Calculated properties

- Ta2NbCN2 in P3m1: SevenNet-0 (machine-learned potential) formation energy from the elements -0.72 eV/atom
- ε-titanium hydride: GGA-PBE V/N 7.2 Å3/atom; vs experiment: volume = 7.25 Å³/atom (diffraction)
- ScInAl2N4 in R3m: GGA-PBEsol optical birefringence (extraordinary minus ordinary) -0.003
- MgZn2O3 in I-4m2, ε_[001] = +3%, uniaxial: GGA-PBEsol bulk modulus 134 GPa
- Pb4TeS3 in Pm-3m: GGA-PBEsol V/N 27.7 Å3/atom
- HfZr3N4 in P-6m2: GGA-PBEsol electron-phonon resistivity at 300 K 14.4 micro-ohm cm
- osbornite (titanium nitride), ε_[111] = +1%, uniaxial: GGA-PBEsol V/N 9.3 Å3/atom; vs experiment: unstrained TiN (Fm-3m): volume = 9.51 Å³/atom (diffraction)
- cubic gallium arsenide: GFN1-xTB (tight binding) V/N 24.1 Å3/atom; vs experiment: volume = 22.59 Å³/atom (diffraction)
- galena (lead sulfide), ε_biax = +3% in the (111) plane: GGA-PBEsol V/N 26.4 Å3/atom; vs experiment: unstrained PbS (Fm-3m): volume = 25.98 Å³/atom (200 K, diffraction)
- AlGaN2 in P-4m2: PET-MAD-S 1.6 (machine-learned potential) V/N 10.9 Å3/atom
- IrPtAl2 in P4/mmm: PET-OMat-S (machine-learned potential) frequency of the lowest Γ-point optical mode (negative values denote imaginary frequencies) 59.18 1/cm
- MgZn3S4 in I-42m: GGA-PBEsol crystal density 3.614 g/cc, average nearest-neighbor distance 2.337 angstrom, a-axis lattice constant 5.433 angstrom, c-axis lattice parameter 10.85 angstrom, avg. NN distance at the S site (4 neighbors) 2.353 angstrom
- Ti in P6/mmm: GGA-PBEsol phonon contribution to the basal-plane electrical resistivity at room temperature 50.82 micro-ohm cm, phonon-limited resistivity along the c axis at room temperature 50.19 micro-ohm cm, λ_ep 0.472, electronic mean free path ℓ at room temperature 3.213 nm; vs experiment: Ti (P63/mmc): resistivity = 45.35 μΩ cm (single crystal, in the basal plane, 273 K), resistivity = 48 μΩ cm (single crystal, along c, 273 K), electron–phonon coupling constant = 0.38 (by McMillan's formula, from Tc and Debye temperature, mu* = 0.13)
- Lu2HfB6 in R-3m: PET-OMAD-S (machine-learned potential) formation energy from the elements -0.76 eV/atom
- Na3As-type sodium antimonide, ε_biax = +2% in the (0001) plane: r²SCAN ε_zz (z normal to the (0001) plane) -0.269 %
- zinc-blende SiGe: GFN1-xTB (tight binding) V/N 23.1 Å3/atom